r2SCAN gives ordered Cd0.25Zn0.75O (Amm2) a V/N of 13.4 Å^3/atom.
r2SCAN gives ordered In0.75Ga0.25As0.25P0.75 (R3m) a V/N of 25.0 Å^3/atom.
r2SCAN predicts that CaTiV2O8 (I-4m2) has a V/N of 11.8 Å^3/atom.
r2SCAN predicts that Ta4CoSi (I422) (+0.8% axial strain in the [110] direction) has a V/N of 15.8 Å^3/atom.
HSE06 gives ZrRuCuZn (Pmmm) a V/N of 15.2 Å^3/atom.
r²SCAN+SOC gives CsKLi2ZrS4 (P2) a V/N of 27.9 Å^3/atom.
PET-OMAD-S (machine-learned potential) gives TiV2CN2 (P-3m1) a V/N of 8.8 Å^3/atom.
HSE06 predicts that InSbO4 (indium antimonate) (I41/amd) has a V/N of 13.5 Å^3/atom.
PET-OMAD-S (machine-learned potential) predicts that WN2 (tungsten dinitride) (Fd-3m) has a V/N of 25.9 Å^3/atom. When WN2 (R-3m) is measured, the volume is 13.18 Å³/atom (diffraction).
PBEsol gives TiIrZnCu (F-43m) a V/N of 13.7 Å^3/atom.
PET-OMat-S (machine-learned potential) gives ordered Rb0.5K0.5MgAs (P4mm) a V/N of 28.7 Å^3/atom.
r2SCAN predicts that Li2Ba2ZrS5 (C2/m) (ε_biax = +1% in the (001) plane) has a V/N of 23.7 Å^3/atom.
r2SCAN predicts that HfZr2O6 (Cm) has a V/N of 13.6 Å^3/atom.
r2SCAN predicts that In2Al2PSb3 (P3m1) has a V/N of 29.8 Å^3/atom.
r2SCAN gives Ga3B2As5 (R3m) a V/N of 19.0 Å^3/atom.
HSE06 predicts that Au2In2PbSb (R3m) has a V/N of 25.7 Å^3/atom.
r²SCAN+D3(BJ) predicts that CuAu-type copper indium sulfide (ε_biax = +1% in the (001) plane) has a V/N of 21.1 Å^3/atom. When unstrained CuInS2 (I-42d) is measured, the volume is 21.04 Å³/atom (diffraction).
rev-vdW-DF2 gives Li5PS (P4/mmm) (-0.8% axial strain in the [001] direction) a V/N of 14.1 Å^3/atom.
mBEEF predicts that TaZnAl2 (I-4m2) has a V/N of 15.2 Å^3/atom.
PET-OMAD-S (machine-learned potential) gives NbTi2Ru3 (P4/mmm) a V/N of 14.5 Å^3/atom.
EAM (force field) gives TaWCu2 (Pm) a V/N of 14.8 Å^3/atom.
SevenNet-l3i5 (machine-learned potential) predicts that LaTi3 (P-6m2) has a V/N of 21.7 Å^3/atom.
r2SCAN gives LiZnPS4 (lithium zinc thiophosphate) (I-4) a V/N of 21.3 Å^3/atom. Experimentally, it has a volume of 20.96 Å³/atom (diffraction).
r2SCAN predicts that ordered In0.5Ga0.5P0.5As0.5 (Pmm2) has a V/N of 24.2 Å^3/atom.
PET-MAD-S 1.6 (machine-learned potential) gives Li4RaSb2 (R-3m) a V/N of 25.9 Å^3/atom.
LDA predicts that ordered Ga0.8Al0.2As0.4Sb0.6 (Imm2) has a V/N of 25.5 Å^3/atom.
N12-SX predicts that TiSnO4 (I41md) has a V/N of 11.2 Å^3/atom.
PET-OMAD-S (machine-learned potential) predicts that Be2SnPbP4 (I-4) has a V/N of 20.0 Å^3/atom.
vdW-DF3-opt2 predicts that Si3Ge2Sn (I-4m2) has a V/N of 23.3 Å^3/atom.
PBEsol gives B2NP (P3m1) a V/N of 8.7 Å^3/atom.
MACE-MPA-0 (machine-learned potential) predicts that CeSn3O8 (Pm-3m) has a V/N of 11.9 Å^3/atom.
BEEF-vdW gives ordered BaPtZn0.75Cd0.25 (Imm2) a V/N of 28.0 Å^3/atom.